Calculated properties

| crystal | space group | expt. | method | volume [Å3/atom] |
|---|---|---|---|---|
| rubidium sodium copper phosphide (RbNa2Cu3P2) | #166 | - | r2SCAN meta-GGA | 20.3 |
| iron tungsten molybdenum oxide (Fe2W2MoO12) | #15 | - | r2SCAN+U | 17.6 |
| calcium lead vanadium oxide (CaPbV2O8) | #5 | - | r2SCAN+U | 13.3 |
| hafnium carbide (Hf2C) | #166 | - | r2SCAN+D4 | 16.3 |
| thallium lanthanum oxide (TlLa3O6) | #148 | - | HSEsol | 16.9 |
| yttrium hafnium nitride (YHf3N5) | #63 | - | DFT (PBEsol) | 12.3 |
| Sr7Sn23Sb2O32 | #1 | - | HSE06 hybrid DFT | 18.9 |
| lanthanum yttrium oxide (La3YO6) | #148 | - | HSE06 hybrid DFT | 17.4 |
| strontium iridium tantalum oxide (Sr12IrTa7O32) | #1 | - | HSE06 hybrid DFT | 15.3 |
| calcium scandium oxide (CaSc4O6) | #63 | - | r2SCAN meta-GGA | 11.6 |
| Mg3Se2I2 | #166 | - | r2SCAN meta-GGA | 26.7 |
| In2SeS2 | #164 | - | r2SCAN+rVV10 | 25.5 |
| Lu2TaAlC2 | P63/mmc | - | r2SCAN meta-GGA | 16.0 |
| RbPt3In5Ga intermetallic | #59 | - | r2SCAN meta-GGA | 24.9 |
| GdHf3Ti8O23Cl | #1 | - | r2SCAN meta-GGA | 12.0 |
| scandium tin nitride (Sc3Sn2N2) | #166 | - | r2SCAN meta-GGA | 16.4 |
| K2HfGeO5 | Cmcm | - | r2SCAN+rVV10 | 14.3 |
| barium bismuth oxide (Ba2Bi2O5) | #147 | - | r2SCAN meta-GGA | 29.7 |
| Pd2IrSiTe2 | Pnma | - | r2SCAN meta-GGA | 19.4 |
| copper aluminum sulfide (Cu5AlS4) | #82 | - | r2SCAN meta-GGA | 20.1 |
| A15 tantalum metal | - | Ta (P-421m): volume = 18.41 Å³/atom (diffraction) | r2SCAN+rVV10 | 18.3 |
| C4N5S3 | #14 | volume = 13.66 Å³/atom (293 K, diffraction) | r2SCAN+rVV10 | 13.2 |
| lithium cadmium indium telluride (LiCd2InTe4) | #82 | - | HSE06+D3 | 32.0 |
| rubidium gallium telluride (Rb2Ga7Te) | #64 | - | r2SCAN+rVV10 | 28.0 |
| Bi4Ge6O17Se | #1 | - | r2SCANh | 15.8 |
| KCu2GeSe4 | #121 | - | r2SCAN+rVV10 | 23.0 |
| Li4Be4Sb3As | #121 | - | r2SCAN meta-GGA | 16.1 |
| Rh3Sn intermetallic | #221 | - | r2SCAN meta-GGA | 15.1 |
| Cs2AsP2 | #69 | - | r2SCAN+rVV10 | 36.2 |
| Sr4Bi3 | I-43d | volume = 36.81 Å³/atom (diffraction) | r2SCAN+rVV10 | 36.8 |
| cesium sodium yttrium hydride (Cs2NaYH6) | #225 | - | PBE0 | 19.8 |
| rubidium carbonate | #14 | volume = 17.98 Å³/atom (diffraction) | r2SCAN+rVV10 | 17.2 |